LiSrHTa2O7 in Ama2, Ru substituting for Ta (6-fold site), 12.5% Ru by DFT (r2SCAN) -> a-axis lattice constant 5.538 Å, b-axis length 5.505 Å, lattice parameter c 18.75 Å, doped-site bond distance d<sub>avg</sub>, averaged over the 6 nearest neighbours 1.941 Å, relative variation of the volume per atom -0.827 %
Heusler MnFe<sub>2</sub>Si, substitutional Sn impurity at the Mn site, 1 of 8 replaced by DFT (PBEsol) -> a-axis lattice constant 5.562 Å, doped-site bond distance d<sub>avg</sub>, averaged over the 8 nearest neighbours 2.476 Å, relative variation of the volume per atom 2.318 %
tetragonal Co<sub>4</sub>CuAl<sub>5</sub> in No. 123, substitutional Sn impurity at the Al site (site 1 of 3), x_Sn = 10% by DFT (r2SCAN) -> a-axis lattice constant 2.827 Å, lattice parameter c 14.95 Å, doped-site bond distance d<sub>avg</sub>, averaged over the 8 nearest neighbours 2.563 Å, relative variation of the volume per atom 3.230 %
tetragonal Ta<sub>2</sub>FeIr<sub>2</sub>NiZn<sub>2</sub> in No. 115, substitutional Cu impurity at the Zn site, 1 of 8 replaced by DFT (PBEsol) -> a-axis lattice constant 3.987 Å, lattice parameter c 6.881 Å, doped-site bond distance d<sub>avg</sub>, averaged over the 12 nearest neighbours 2.683 Å, relative variation of the volume per atom -0.353 %
triclinic Na<sub>2</sub>ZrGe<sub>2</sub>O<sub>7</sub> in No. 2, substitutional N impurity at the O site (site 4 of 7), 1 of 14 replaced by hybrid DFT (HSE06) -> a-axis lattice constant 5.644 Å, b-axis length 6.679 Å, lattice parameter c 9.312 Å, average distance from the impurity site to its closest neighbour 1.818 Å, relative variation of the volume per atom 1.183 %
tetragonal LaVO<sub>4</sub> in No. 141, substitutional Cu impurity at the vanadium site, 1 of 6 replaced by hybrid DFT (HSE06) -> a-axis lattice constant 7.482 Å, lattice parameter c 6.525 Å, doped-site bond distance d<sub>avg</sub>, averaged over the 4 nearest neighbours 1.776 Å, relative variation of the volume per atom 0.671 %
TaRu2Ge, (100) film, about 8 Å thick (on the ordered crystal's own axes) by DFT (PBEsol) -> a-axis lattice constant 4.130 Å, b-axis length 6.791 Å, mean nearest-neighbour (NN) spacing 2.606 Å, distance between the outermost atomic planes 6.483 Å
Sc2AsSe in P63/mmc, W substituting for Sc, 1 in 16 by DFT (r2SCAN) -> a-axis lattice constant 3.829 Å, lattice parameter c 12.80 Å, doped-site bond distance d<sub>avg</sub>, averaged over the 6 nearest neighbours 2.691 Å, relative variation of the volume per atom -1.423 %
zinc-blende MgSe in No. 216, substitutional Te impurity at the Mg site, 1 of 27 replaced by DFT (r2SCAN) -> a-axis lattice constant 5.974 Å, doped-site bond distance d<sub>avg</sub>, averaged over the 4 nearest neighbours 2.950 Å, relative variation of the volume per atom 1.351 %
Pt3Ag2 in P-3m1 by DFT (r2SCAN) -> a-axis lattice constant 2.768 Å, lattice parameter c 11.97 Å
L12 TiRh<sub>3</sub>, substitutional W impurity at the Ti site, 1 of 8 replaced by DFT (r2SCAN) -> a-axis lattice constant 3.822 Å, doped-site bond distance d<sub>avg</sub>, averaged over the 12 nearest neighbours 2.689 Å, relative variation of the volume per atom 0.077 %
cubic UNi<sub>2</sub>Sn by DFT (PBEsol) -> a-axis lattice constant 6.379 Å, ρ 12.13 g/cm³, mean nearest-neighbour (NN) spacing 2.762 Å, minimum distance between any two atoms 2.762 Å [observed: a = 6.485 Å]
nine-layer rhombohedral BaRuO<sub>3</sub>, substitutional Bi impurity at the Ba site (site 2 of 2), 1 of 6 replaced by DFT (r2SCAN) -> a-axis lattice constant 5.758 Å, lattice parameter c 21.58 Å, doped-site bond distance d<sub>avg</sub>, averaged over the 12 nearest neighbours 2.878 Å, relative variation of the volume per atom 0.559 %
rutile MgF<sub>2</sub> in No. 136, substitutional Se impurity at the F site, doped at 1 in 16, biaxially strained by -1% in the (001) plane by DFT (PBEsol) -> a-axis lattice constant 4.579 Å, lattice parameter c 3.250 Å, doped-site bond distance d<sub>avg</sub>, averaged over the 3 nearest neighbours 2.491 Å, relative variation of the volume per atom 5.665 %
Ag2CdI4 in I-42m by DFT (r2SCAN) -> a-axis lattice constant 6.516 Å, lattice parameter c 12.71 Å
hexagonal Zr<sub>5</sub>Pt<sub>3</sub> in No. 193, substitutional Hf impurity at the Zr site (8-fold site), 1 of 20 replaced by DFT (r2SCAN) -> a-axis lattice constant 8.267 Å, lattice parameter c 5.373 Å, doped-site bond distance d<sub>avg</sub>, averaged over the 8 nearest neighbours 2.812 Å, relative variation of the volume per atom -0.127 %
rhombohedral PbSnPo<sub>2</sub> in No. 166 by hybrid DFT (HSE06) -> a-axis lattice constant 4.642 Å, lattice parameter c 22.79 Å, ρ 8.711 g/cm³, mean nearest-neighbour (NN) spacing 3.269 Å, minimum distance between any two atoms 3.253 Å
PtPd3 in P-6m2, Ga substituting for Pt, 1 in 9 by DFT (r2SCAN) -> a-axis lattice constant 2.756 Å, lattice parameter c 9.102 Å, doped-site bond distance d<sub>avg</sub>, averaged over the 12 nearest neighbours 2.739 Å, relative variation of the volume per atom -0.267 %
monoclinic Cd<sub>3</sub>ZnSSe<sub>3</sub> in No. 6 by DFT (r2SCAN) -> a-axis lattice constant 6.891 Å, b-axis length 4.171 Å, lattice parameter c 7.319 Å
21R-SiC, substitutional Se impurity at the Si site (site 1 of 7), x_Se = 14.3% by DFT (r2SCAN) -> a-axis lattice constant 3.092 Å, lattice parameter c 57.86 Å, doped-site bond distance d<sub>avg</sub>, averaged over the 4 nearest neighbours 2.313 Å, relative variation of the volume per atom 10.39 %
monoclinic Ti<sub>2</sub>AgAl<sub>3</sub> in No. 12 by DFT (r2SCAN) -> a-axis lattice constant 3.955 Å, b-axis length 12.42 Å, lattice parameter c 3.920 Å
CuAsF5 in C2/c by r2SCAN+D3(BJ) (remark: not the ground state) -> a-axis lattice constant 6.803 Å, b-axis length 7.783 Å, lattice parameter c 7.116 Å
monoclinic K<sub>2</sub>Cu<sub>2</sub>GeS<sub>4</sub> in No. 13, substitutional Ca impurity at the K site (site 2 of 2), 1 of 8 replaced by DFT (r2SCAN) -> a-axis lattice constant 7.089 Å, b-axis length 5.292 Å, lattice parameter c 11.15 Å, doped-site bond distance d<sub>avg</sub>, averaged over the 18 nearest neighbours 3.538 Å, relative variation of the volume per atom -1.217 %
tetragonal NpPd<sub>2</sub>Si<sub>2</sub> in No. 139 by DFT (PBEsol) (remark: not the ground state) -> a-axis lattice constant 4.017 Å, lattice parameter c 10.24 Å
orthorhombic TlFeBr<sub>3</sub> in No. 62 by DFT (PBEsol) -> a-axis lattice constant 9.120 Å, b-axis length 3.798 Å, lattice parameter c 15.07 Å, ρ 6.360 g/cm³, mean nearest-neighbour (NN) spacing 2.697 Å, minimum distance between any two atoms 2.527 Å
pseudobrookite-type FeTi<sub>2</sub>O<sub>5</sub> by DFT (r2SCAN) -> a-axis lattice constant 3.750 Å, b-axis length 9.713 Å, lattice parameter c 10.08 Å [observed: a = 3.756, b = 9.812, c = 10.093 Å (diffraction, on the paper's own axes)]
monoclinic Ga<sub>2</sub>S<sub>3</sub> in No. 9, substitutional Re impurity at the Ga site (site 2 of 2), 1 of 12 replaced by DFT (r2SCAN) -> a-axis lattice constant 11.28 Å, b-axis length 6.474 Å, lattice parameter c 7.096 Å, relative variation of the volume per atom 0.721 %
CoIn5 in I4/mcm, Ni substituting for Co, 1 in 4 by DFT (r2SCAN) -> a-axis lattice constant 6.978 Å, lattice parameter c 10.76 Å, doped-site bond distance d<sub>avg</sub>, averaged over the 10 nearest neighbours 2.854 Å, relative variation of the volume per atom -0.219 %
hexagonal BaPd<sub>6</sub>Si<sub>4</sub> in No. 187, substitutional Ga impurity at the Si site (8-fold site), 1 of 12 replaced by DFT (r2SCAN) -> a-axis lattice constant 7.121 Å, lattice parameter c 4.087 Å, doped-site bond distance d<sub>avg</sub>, averaged over the 8 nearest neighbours 2.655 Å, relative variation of the volume per atom 0.463 %
trigonal Hf<sub>6</sub>VAs<sub>2</sub> in No. 157, substitutional Ta impurity at the Hf site (12-fold site), 1 of 18 replaced by DFT (r2SCAN) -> a-axis lattice constant 7.364 Å, lattice parameter c 3.668 Å, doped-site bond distance d<sub>avg</sub>, averaged over the 12 nearest neighbours 2.984 Å, relative variation of the volume per atom -0.650 %
tetragonal Mo<sub>5</sub>Ag<sub>2</sub> in No. 139 by DFT (r2SCAN) -> a-axis lattice constant 3.158 Å, lattice parameter c 22.74 Å
wolframite-type MgMoO4 in P2/c by hybrid DFT (HSE06) -> a-axis lattice constant 4.688 Å, b-axis length 5.694 Å, lattice parameter c 4.875 Å, ρ 4.703 g/cm³, mean nearest-neighbour (NN) spacing 1.845 Å, average bond length from Mg to its 6 closest atoms 2.104 Å